Computed values

| Crystal | Symmetry | Case | Functional | Calculated smallest direct gap [eV] | experimental value |
|---|---|---|---|---|---|
| hexagonal La<sub>2</sub>O<sub>2</sub>S | - | at 16 GPa | PBEsol | 3.447 | - |
| zinc-blende AlP | F-43m | - | B3LYP | 4.803 | smallest direct gap = 3.63 eV (zincblende, at zone centre, extrapolated to 0 K) |
| BeTe | F-43m | +2% uniaxial strain along [111], other dimensions held | HSE06 | 4.201 | unstrained BeTe (F-43m): smallest direct gap = 4.1 eV (298 K) |
| InAlP2 | P-4m2 | -2.4% uniaxial strain along [100] | WC | 1.529 | In0.5Al0.5P (zincblende random alloy, F-43m): smallest direct gap = 2.6 eV (film, low-temperature optical absorption) |